We ran r²SCAN+rVV10 on C8H12N2O5 (No. 2) and found that its formation energy per atom is -0.5 eV atom⁻¹.

We ran r2SCAN meta-GGA on Mn2Pd3 intermetallic (No. 139) and found that its bulk modulus K is 147 GPa.

When KNaRuF6 (potassium sodium ruthenium fluoride) (No. 163) is calculated with r2SCAN meta-GGA, the convex hull distance ΔE_hull is 21 meV per atom, the cohesive energy (E_coh) is 4.04 eV atom⁻¹ and the ρ_calc is 3.04 g/cm3.

When FeNiIr2 intermetallic (No. 119) is calculated with r2SCAN meta-GGA, the second-order elastic constant C11 is 362 GPa, the second-order elastic constant C12 is 228 GPa, the second-order elastic constant C13 is 207 GPa, the second-order elastic constant C33 is 437 GPa, the second-order elastic constant C44 is 156 GPa and the second-order elastic constant C66 is 156 GPa.

We ran r²SCAN+rVV10 on Na3La2PuTe6 (sodium lanthanum plutonium telluride) (No. 12) and found that its formation energy per atom is -1.6 eV atom⁻¹.

Experimentally, CsEr6CI12 (R-3) has a volume of 36.84 Å³/atom (diffraction). When CsEr6CI12 (R-3) is calculated with r²SCAN+rVV10, the average volume per atom is 35 Å3/atom.

When SrCu7F12 (strontium copper fluoride) (No. 204) is calculated with HSE06 hybrid DFT, the largest sphere-integrated Cu moment magnitude is 0.60 Bohr magnetons.

When Nb4Fe3Si5 (Amm2) is calculated with r2SCAN meta-GGA, the formation energy per atom is -0.5 eV atom⁻¹.